First-principles data

With DD-PBE0, we obtain for KNa2VO4 (space group I-42m) (under 5 GPa) a calculated bandgap energy of 7.59 eV.
Calculations on Pd3Sn2S2 (space group R-3m) with DFT-HSE06 yield a calculated bandgap energy of 0.00 eV.
Calculations on RbHS (rubidium hydrogen sulfide) (space group I4/m) (cell parameters taken from CsHS) with SCAN0 yield a calculated bandgap energy of 5.06 eV.
Calculations on ZrGaAl2 (space group I4/mmm) (at 10 GPa) with DFT-HSE06 yield a calculated bandgap energy of 0.00 eV.
With B1WC, we obtain for wurtzite magnesium telluride a calculated bandgap energy of 3.37 eV. In the lab, it shows a band gap of 3.49 eV (β, wurtzite, direct).
Calculations on TiRhAs (space group F-43m) with OFR2 yield a calculated bandgap energy of 1.00 eV.
With HISS, we obtain for trigonal LN a calculated bandgap energy of 5.82 eV. Experiment gives LiNbO3 (R3c) a band gap of 4.09 eV (UV absorption edge).
With DFT-HSE06, we obtain for K4Rb2Au4BrCl (space group I-4m2) a calculated bandgap energy of 0.60 eV.
Calculations on Sb4AlP4As (space group I-4m2) (cell parameters taken from In4AlP4As) with DFT-r2SCAN yield a calculated bandgap energy of 0.00 eV.
Calculations on AlB3N2As2 (space group Cmm2) with r2SCAN+SOC yield a calculated bandgap energy of 0.00 eV.
Calculations on LuBi2O4Cl (space group P4/mmm) with r2SCAN+D3(BJ)-ATM yield a calculated bandgap energy of 1.81 eV.
Calculations on HfZrO4 (space group Cmmm) (at 3 GPa) with DFT-HSE06 yield a calculated bandgap energy of 5.24 eV.